Calculated properties

At the DFT-PBE level, the (10-10) surface of 4H-ZnS (P63mc) (6.7 Å film) shows an electron affinity of 3.8 eV. In the lab, ZnS (cubic, F-43m) shows an electron affinity of 3.9 eV (298 K). According to DFT-r2SCAN, a (110) slab of zinc-blende gallium phosphide (thickness t = 3.8 Å) has an electron affinity of 3.7 eV. In experiments on it, the electron affinity is 3.74 eV ((110) face, photoemission ionisation energy less the band gap). According to HSE06@PBE, a (11-20) slab of Zn2STe (P3m1, #156) (thickness t = 4.0 Å) has a calculated smallest direct gap of 3.883 eV. At the DFT-PBEsol level, Lu2PtCoSb2 (R3m, #160) shows a density of states within about 0.4 eV of the Fermi level of 0.608 states/eV per atom. According to DFT-r2SCAN, Co3Pd (Pmm2) has an energy of formation of 0.1 eV/atom. At the RPBE level, a (11-20) slab of Ca2NI (R-3m, #166) (thickness t = 7.5 Å) (remark: doubtful: it includes the strain energy of another functional's geometry) shows a surface energy of 0.3 J/m2. At the PBE0@PBE level, a (001) slab of MgGeO2 (Pnma, #62) (thickness t = 5.0 Å) shows an ionization energy of 7.1 eV. According to DFT-r2SCAN, a (010) slab of mohite (dicopper tin trisulfide) (thickness t = 17.1 Å) (remark: doubtful: it includes the strain energy of another functional's geometry) has a surface energy of 0.5 J/m2. At the DFT-PBE level, YTaW4 (F-43m, #216) shows a volume of 19 Å³/atom. At the DFT-PBE level, a (110) slab of chalcopyrite copper gallium diselenide (thickness t = 8.0 Å) shows an ionization energy of 5.1 eV. At the TPSS level, a sheet of InSe (R3m) (3 layers) shows an ionization energy of 5.5 eV. At the DFT-PBEsol level, Cd2Zn2S3Te (P3m1) shows a lowest optical phonon at the zone centre (negative if imaginary) of 25.88 cm⁻¹. At the DFT (LDA) level, a (10-10) slab of Al5InSb6 (P31m, #157) (thickness t = 13.1 Å) shows an ionization energy of 5.1 eV. At the WC level, a neutral silicon monovacancy (site 2 of 2) in VWSi2C4 (P3m1, #156) (periodic cell with 32 atoms) shows a density of states within about 0.4 eV of the Fermi level of 0.329 states/eV per atom. At the SevenNet-0 (machine-learned potential) level, BaSrTi2O6 (BST50) (Fm-3m, #225) shows a volume of 13 Å³/atom. At the PBE+D3(BJ) level, Si2Se3S (P1, #1) shows an energy of mixing from SiSe2 and SiS2 in the C2/c structure of 3.675 meV/atom. According to DFT-PBEsol, a (101) slab of Bi2O2Se (bismuth oxyselenide) (I4/mmm, #139) (thickness t = 3.7 Å) has an ionization energy of 5.2 eV. Experimentally, Bi2O2Se (I4/mmm) has an ionisation energy of 5.1 eV (n-type, valence band level). According to DFT-PBE, SrCaBr4 (R-3m, #166) has a density of 3.801 g/cm³, a mean distance to the nearest neighbour of 3.118 Å, a lattice constant a of 5.186 Å, a lattice constant c of 25.17 Å and a mean distance from Br to its 4 nearest neighbours of 3.167 Å. At the DFT-PBEsol level, BaHfCCl (R3m, #160) shows a density of states within about 0.4 eV of the Fermi level of 0.358 states/eV per atom. According to DFT-PBEsol, SnPbGe2 (Pmn21) has a volume of 30 Å³/atom. At the DFT-PBE level, MnAs (manganese arsenide) (Pnma, #62) (remark: doubtful: it includes the strain energy of another functional's geometry) shows an energy of formation of -0.3 eV/atom. When MnAs (P63/mmc) is measured, the formation enthalpy is -59 kJ/mol (single crystal, 298.15 K). At the DFT-PBEsol level, W substituting for Nb in Hf2Ta3NbN6 (P-6m2) (1 in 4) shows a density of states within about 0.4 eV of the Fermi level of 0.272 states/eV per atom. At the DFT-r2SCAN level, the (11-20) surface of SrCa4S5 (R-3m) (6.1 Å film) (remark: doubtful: it includes the strain energy of another functional's geometry) shows a surface energy of 1.1 J/m2. At the DFT-PBE level, the (001) surface of CoAs2 (P21/c) (5.3 Å film) shows a calculated band gap of 0.0 eV. In the lab, bulk CoAs2 (P21/c) shows a band gap of 0.35 eV (thermal gap, approximate).